Computed values

When SmNbO<sub>4</sub> (P2/c) is calculated with r2SCAN, Reuss's bound at 300 K, the Reuss bulk modulus at 300 K by r2SCAN is 152.7 GPa.
When gamma-Ag<sub>10</sub>Te<sub>4</sub>Br<sub>3</sub> is calculated with r2SCAN, Reuss's bound at 300 K, the Reuss bulk modulus at 300 K by r2SCAN is 35.4 GPa.
In experiments on CdSe (wurtzite, P63mc), the bulk modulus is 53 GPa. We ran r2SCAN+rVV10, Reuss's bound at 300 K on zinc-blende CdSe (F-43m) and found that its Reuss bulk modulus at 300 K by r2SCAN is 53 GPa.
We ran r2SCAN+D4, Reuss's bound at 300 K on WC-type ZrTe and found that its Reuss bulk modulus at 300 K by r2SCAN is 96 GPa.